First-principles data

Calculations on the (0001) cadmium(II) oxide surface in No. 194 (11.8 Å thick film) with r²SCAN+rVV10 yield a surface energy per unit area of 0.79 J/m2. Experimentally, CdO (Fm-3m) has a mean surface energy of 0.5 J/m² (rough surface enthalpy from heat of dissolution of powder, heat of solution calorimetry).
With vdW-DF2, we obtain for the (100) surface of GeSiC in I41md (10.0 Å film) a WF of 4.89 eV.
Calculations on a Sb atom occupying a Ge lattice site (Sb_Ge) (site 1 of 2) in HfCo4Ge6 in No. 121 (1 out of 18) with r2SCAN yield a unit-cell edge length a of 6.193 Å, a unit cell dimension c of 8.533 Å, an average distance from the dopant site to its 4 nearest neighbors of 2.408 Å and a ΔV/V (per-atom volumes) of 1.721 %.
With HSE06, we obtain for a neutral vacant O site (Vac_O) in Y3AlO in No. 221 (40-atom supercell) an electronic density of states near the Fermi level (within about 0.4 eV) of 0.545 states/eV per atom.
With HSE06, we obtain for a Sb atom occupying a W lattice site (Sb_W) in alpha-tungsten diphosphide (1 out of 12) (remark: doubtful: it includes the strain energy of another functional's geometry) a substitutional energy of 5.07 eV.
With PBEsol, we obtain for Nb4VC2N3 in No. 38 an electronic density of states near the Fermi level (within about 0.4 eV) of 0.499 states/eV per atom.
With HSE06, we obtain for a Co atom occupying a Ru lattice site (Co_Ru) in TiRu2Ni2Al3 in No. 38 (12.5% Co-doped) (remark: doubtful: the k-mesh, or the interpolation on it, may be too coarse) an electronic density of states near the Fermi level (within about 0.4 eV) of 0.296 states/eV per atom.
With PBEsol, we obtain for rock-salt potassium iodide an atomic volume of 43.1 Å3/atom. In the lab, it shows a volume of 44.09 Å³/atom (diffraction).